DFT results

r²SCAN+rVV10 gives CuAu₂AsSe₄ (space group #82) a calculated energy gap of 0.00 eV.
hybrid DFT (HSE06) predicts that LiI·H2O (space group Pmma) has a calculated energy gap of 4.81 eV.
In experiments on Ba3Si6O12N2 (P-3), the optical gap is 5.25 eV (powder, Tauc plot with exponent 1/2, diffuse reflectance). hybrid DFT (HSE06) gives Ba₃Si₆O₁₂N₂ (space group #147) a calculated energy gap of 6.34 eV.
hybrid DFT (HSE06) predicts that SrLa₂O₄ (space group #227) has a calculated energy gap of 5.14 eV.
As measured, Al2O3 (R-3c) has a band gap of 9.0 eV (α (corundum), approximate value). hybrid DFT (HSE06) predicts that alpha-Al₂O₃ has a calculated energy gap of 8.10 eV.
G0W0 with spin-orbit coupling predicts that Pb₂Mg(BO₃)₂ (space group #15) has a calculated energy gap of 4.37 eV.
DFT (r2SCAN) predicts that Sr2Cu(PO4)2 (space group C2/m) has a calculated energy gap of 1.88 eV.
Measurements on TiS2 (P-3m1) find an optical gap of 0.7 eV (C6, 298 K, Ti1+xS2, x near 0). evGW0 gives TiS2 (space group P-3m1) a calculated energy gap of 0.95 eV.
QSGW gives Cd₃BeS₄ (space group #121) a calculated energy gap of 3.63 eV.
an optimally tuned hybrid with spin-orbit coupling predicts that Zn₄Se₃S (space group #215) has a calculated energy gap of 3.05 eV.
hybrid DFT (HSE06) predicts that Ba₇PbGa₃₂O₅₆ (space group #5) has a calculated energy gap of 4.27 eV.
DD-RSH-CAM with spin-orbit coupling predicts that Lu6Ge4O17 (space group P2/c) has a calculated energy gap of 7.16 eV.
hybrid DFT (HSE06) predicts that AgP₃Se₆ (space group #5) has a calculated energy gap of 1.48 eV.
hybrid DFT (HSE06) predicts that stannite CuZn₂GaSe₄ (space group #121) has a calculated energy gap of 1.86 eV.
DD-RSH-CAM with spin-orbit coupling gives Ba₄Nb₂WO₁₂ (space group #166) a calculated energy gap of 5.04 eV.
hybrid DFT (HSE06) gives Be₂SeS (space group #115) a calculated energy gap of 3.41 eV.
r²SCANh predicts that Sr₁₆TiGe₁₅O₄₈ (space group #225) has a calculated energy gap of 2.43 eV.
hybrid DFT (HSE06) predicts that Ca₄NF₅ (space group #71) has a calculated energy gap of 3.59 eV.
Experimentally, LaSF (P4/nmm) has a band gap of 2.71 eV (powder, diffuse reflectance). r²SCAN+rVV10 predicts that LaSF (space group P4/nmm) has a calculated energy gap of 1.82 eV.
When MgTe (P63mc) is measured, the band gap is 3.49 eV (β, wurtzite, direct). G0W0 with spin-orbit coupling predicts that wurtzite MgTe has a calculated energy gap of 3.88 eV.
DFT (PBEsol) gives Ni₇Cu₃ (space group #12) a calculated energy gap of 0.00 eV.
HSEsol predicts that Cs₁₂Pb₁₁ZnBr₂₄Cl₁₂ (space group #12) (NM calculation) has a calculated energy gap of 3.73 eV.
DD-r²SCANH predicts that triclinic CaSi₂O₅ has a calculated energy gap of 8.90 eV.
DFT (r2SCAN) predicts that Sc₆SiS₄ (space group #12) has a calculated energy gap of 0.00 eV.
hybrid DFT (HSE06) gives Cs2TiO3 (space group Cmcm) a calculated energy gap of 5.01 eV.
hybrid DFT (HSE06) gives SrIn₂As₂ (space group #194) a calculated energy gap of 0.19 eV.
GW (G₀W₀@r²SCAN) predicts that Ba5Ga4Se10 (space group Fmm2) (start: r²SCAN) has a calculated energy gap of 3.39 eV.
hybrid DFT (HSE06) gives SrSbF₅ (space group #57) a calculated energy gap of 6.19 eV.
DD-r²SCANH with spin-orbit coupling gives CuMg₂InSe₄ (space group #121) a calculated energy gap of 2.09 eV.
DD-RSH-CAM with spin-orbit coupling gives Ge2As2Se5 (space group P-3m1) a calculated energy gap of 0.46 eV.
r²SCANh predicts that Ag₄ScGa₃(SO₄)₈ (space group #12) has a calculated energy gap of 4.56 eV.
hybrid DFT (HSE06) gives Ca₁₆Al₂₄Cr₃MoO₆₄ (space group #82) a calculated energy gap of 4.13 eV.